{"formula": "cubic SrThPt4", "sg": "F-43m", "xc": "DFT-r2SCAN", "bulk modulus B [GPa]": 163}
{"formula": "tetragonal Nd2MgZnSb2O2", "sg": "P-4m2", "xc": "DFT-HSE06", "remark": "4f levels left out", "calculated lowest direct bandgap [eV]": 1.57, "calculated E_gap with SO coupling [eV]": 0.94}
{"formula": "trigonal Ti10Ge7", "sg": "P-31m", "xc": "DFT-r2SCAN", "average volume per atom [Å³/atom]": 15.9}
{"formula": "orthorhombic In2Cr3O12", "sg": "Pbcn", "case": "element: O", "xc": "DFT-r2SCAN", "surface oxygen vacancy formation energy [eV]": 2.60}
{"formula": "LiGdMo2O8", "sg": "P2/c", "xc": "DFT-HSE06", "calculated lowest direct bandgap [eV]": 4.42, "calculated E_gap with SO coupling [eV]": 4.41}
{"formula": "orthorhombic YScMg14", "sg": "Amm2", "xc": "DFT-r2SCAN", "net magnetic moment μ [μB/atom]": 0.00}
{"formula": "Lu3AlO6", "sg": "R-3", "xc": "DD-RSH-CAM with spin-orbit coupling", "calculated difference between the lowest direct and fundamental band gaps (E_dir − Eg) in DD-RSH-CAM [eV]": 0.17}
{"formula": "monoclinic Be2NiMnAl2O8", "sg": "P21/m", "xc": "r²SCAN+U", "net magnetic moment μ [μB/atom]": 0.00}
{"formula": "monoclinic CuMg8Ni15O24", "sg": "Cm", "xc": "DFT-HSE06", "calculated band gap [eV]": 3.02}
{"formula": "cubic TiPd2Zn", "sg": "Fm-3m", "xc": "DFT-r2SCAN", "average volume per atom [Å³/atom]": 14.7}
{"formula": "tetragonal Ti4Al2Bi (001) surface", "sg": "P4/nmm", "xc": "DFT-r2SCAN", "WF [eV]": 3.46}
{"formula": "olivine-type Mg2SiS4", "xc": "r²SCAN+rVV10", "formation energy [eV/atom]": -1.34}
{"formula": "orthorhombic Bi2Re2O9", "sg": "Pbcn", "xc": "DFT-r2SCAN", "calculated band gap [eV]": 0.00}
{"formula": "BaPa2P4", "sg": "I-42d", "case": "(100) surface", "xc": "DFT-PBEsol", "surface energy σ [J m-2]": 1.10}
{"formula": "orthorhombic K2Cu3AlTe4", "sg": "C222", "xc": "DFT-r2SCAN", "D_calc [g/cm^3]": 5.00, "decomposition energy (negative if stable) [meV/atom]": 34, "atomisation energy per atom [eV/atom]": 3.21}
{"formula": "hexagonal PtCu", "sg": "P-6m2", "xc": "DFT-PBEsol", "average volume per atom [Å³/atom]": 13.4}
{"formula": "NiCuSn2", "sg": "P-3m1", "xc": "DFT-r2SCAN", "rigidity modulus [GPa]": 46, "Young's modulus of elasticity [GPa]": 122}
{"formula": "MnNi2CdSb2", "sg": "I-42d", "case": "(101) surface", "xc": "DFT-r2SCAN", "r2SCAN-calculated oxygen adsorption energy ΔE_O [eV]": 0.10}
{"formula": "cubic Mg4Ru7Ge6", "sg": "Im-3m", "xc": "DFT-r2SCAN", "average volume per atom [Å³/atom]": 15.6}
{"formula": "monoclinic Ni7Ga16SeS32", "sg": "C2/m", "xc": "r²SCAN+rVV10", "bulk modulus B [GPa]": 45}
{"formula": "orthorhombic TcGaGe", "sg": "Cmcm", "xc": "DFT-PBEsol", "average volume per atom [Å³/atom]": 14.2}
{"formula": "Ba2AgNb3O10", "sg": "I-4m2", "xc": "DD-r²SCANH with spin-orbit coupling", "offset of the lowest direct gap above the band gap computed with DD-r²SCANH [eV]": 0.00}
{"formula": "cubic Ni8SnP24", "sg": "Pm-3", "xc": "DFT-r2SCAN", "net magnetic moment μ [μB/atom]": 0.00}
{"formula": "monoclinic FeAsO3", "sg": "P21/c", "xc": "r²SCAN+U", "bulk modulus B [GPa]": 22}
{"formula": "orthorhombic LiDyO2", "sg": "Pnma", "xc": "r²SCAN+rVV10", "average volume per atom [Å³/atom]": 12.3, "experimental value": "LiDyO2 (P21/c): volume 13.18 Å³/atom (diffraction)"}
{"formula": "Pb6S5", "sg": "C2/m", "xc": "HSE06 with spin-orbit coupling", "SOC-induced band gap narrowing (HSE06) [eV]": 0.00}
{"formula": "orthorhombic antimony tritelluride", "sg": "Pnma", "xc": "r²SCAN+D4", "bulk modulus B [GPa]": 22, "experimental value": "Sb2Te3 (R-3m): bulk modulus 30.2 GPa (powder, high-pressure X-ray diffraction)"}
{"formula": "YCuSe2", "sg": "P3m1", "xc": "DFT-r2SCAN", "formation energy [eV/atom]": -1.42}
{"formula": "orthorhombic NaNi34Zn23GaGe5 (100) surface", "sg": "Amm2", "xc": "RPBE", "remark": "on the NaNi4ZnGaGe side of (100), C next to Ni, O to Ga, Na and Ni", "RPBE dissociative adsorption energy of CO2 (adjacent fragments) [eV]": -0.22}
{"formula": "cubic Sr3LaO4", "sg": "Pm-3m", "xc": "r²SCAN+rVV10", "formation energy [eV/atom]": -3.02}
{"formula": "monoclinic NaCuP2O6", "sg": "C2/c", "xc": "DFT-r2SCAN", "rigidity modulus [GPa]": 29, "Young's modulus of elasticity [GPa]": 73}
{"formula": "Ba2GeTe4", "sg": "P21/m", "xc": "DFT-HSE06", "calculated lowest direct bandgap [eV]": 1.16, "calculated E_gap with SO coupling [eV]": 0.95}